Simulation summary

compound, symmetry, system, experimental value, method, computed minimum direct energy gap [eV]
LaScO3, C2/m, -, LaScO3 (Pnma): band gap 6.0 eV (onset of optical conductivity), rSCAN, 3.560
LuBiAl2O6, P4/mmm, -, -, HSE06, 4.061
Ga6P5As, C222, -, -, WC, 1.455
BaZrO3, I4/mcm, -1.5% axial strain in the [001] direction, "unstrained BaZrO3 (cubic perovskite, Pm-3m): smallest direct gap 5.3 eV (Γ-Γ)", GW (G0W0@PBEsol), 4.750